Compound	Symmetry	Case	experimental value	Theory	Remark	Result
Sn4Ge3Si5	Cm	+2% biaxial strain in the (010) plane	-	revPBE	-	atomic volume 30.3 Å3/atom
Ba2VNbO6	P4/mmm	-	-	DFT (PBEsol)	-	formation energy -2.91 eV per atom
Ga2SbAs	P3m1	+3% isotropic strain within the (0001) plane	-	DFT (PBE)	-	unit-cell edge length a 4.366 angstrom; c-axis lattice parameter 20.46 angstrom; D_calc 4.958 g/cc; ⟨dNN⟩ 2.582 angstrom; minimum first-shell coordination distance d_min of Sb 2.677 angstrom; longest Sb bond length in the first coordination shell 2.703 angstrom
MgZnGe2O6	R3	-0.8% [11-20] uniaxial strain	-	HSE06@PBE	-	calculated lowest direct band-gap energy E_dir 4.957 eV
titania (TiO2)	P3_221	-	-	DFT (PBE)	doubtful	min. optical phonon freq. at Γ (imag. as negative) 22.55 cm^-1
TiZrO4	Pc	-	TiZrO4 (Pbcn): formation enthalpy = -2024.1 kJ/mol (298 K)	DFT (PBEsol)	-	formation energy -3.35 eV per atom
GaBiO3	R-3c	-	-	DFT (PBE)	-	directionally averaged hole effective mass (harmonic mean) 0.987 m_e
TiCoAgAl	P4mm	-	-	EAM (force field)	doubtful: it relaxed to a cell whose proportions differ from the given one's by over 8%; without LO-TO splitting	highest phonon wavenumber at q = 0 (without LO–TO splitting) 277 cm^-1
BaC2	R-3m	-	-	WC	-	calculated Eg 1.14 eV
NaCuTe	P4/nmm	-	-	DFT-LDA	-	directionally averaged hole effective mass (harmonic mean) 0.231 m_e
InAl4GaN6	P3m1	-	-	PET-OMat-S (machine-learned potential)	-	Hill-averaged shear modulus GH 105.1 GPa; VRH-averaged elastic modulus E 261.8 GPa; C11 319.1 GPa; C12 110.2 GPa; C13 82.39 GPa; C33 354.5 GPa
CoMnCSe	Pmn2_1	lattice parameters set to CoMnCTe values	-	DFT (PBEsol)	-	⟨dNN⟩ 2.066 angstrom; average of the 7 shortest interatomic distances from the Se site 2.677 angstrom
MgEr	Pm-3m	-	volume = 26.54 Å³/atom (diffraction)	r2SCAN meta-GGA	doubtful	atomic volume 27.2 Å3/atom
GaSbSeTe2	R3m	-	-	PBE+D3(BJ)	-	mean density of states in a window of roughly ±0.2 eV centred on EF 0.186 states/eV per atom
B1 scandium monosulphide	-	+1.5% isotropic strain within the (110) plane	-	PET-OMAD-S (machine-learned potential)	without LO-TO splitting	highest phonon wavenumber at q = 0 (without LO–TO splitting) 331 cm^-1
CeHgSn	P6_3mc	-	-	SevenNet-l3i5 (machine-learned potential)	-	formation energy -0.43 eV per atom